compound  space group  system  theory  remark  volume [Å³/atom]  lab value
BaSnO3  R-3  under 15 GPa pressure  PET-OMat-S (machine-learned potential)  doubtful: the cell isn't fully relaxed  14.6  BaSnO3 (Pm-3m) at ambient pressure: volume = 13.87 Å³/atom (diffraction)
ZrCoNi6  P4/mmm  -  MACE-MPA-0 (machine-learned potential)  -  12.2  -
ZrCu2Sn  P63/mmc  -  PBEsol  -  16.5  -
ε-Ti2N  P42/mnm  -1.2% equibiaxial strain in (110)  GFN1-xTB (tight binding)  -  12.2  unstrained Ti2N (P42/mnm): volume = 12.37 Å³/atom (diffraction)
MgHg2SSe2  P3m1  -  PBEsol  -  21.3  -
CaLaInSn  Amm2  -  PBEsol  -  30.5  -
FeCoNi2  I4/mmm  -  EAM (force field)  -  11.1  -
PbHg3Te4  Amm2  ordered Imm2 structure  PET-MAD-S 1.6 (machine-learned potential)  -  38.2  -
Au2InGaS4  I-42m  -  r2SCAN  -  22.6  -
InGa3Sb3As  R3m  -2% uniaxial strain along [11-20]  r2SCAN  -  28.4  -
ZnTl2CdF6  P4/mmm  under 3 GPa pressure  r2SCAN  -  15.2  -
Sn3PtS8  P-3m1  -  rev-vdW-DF2  -  21.8  -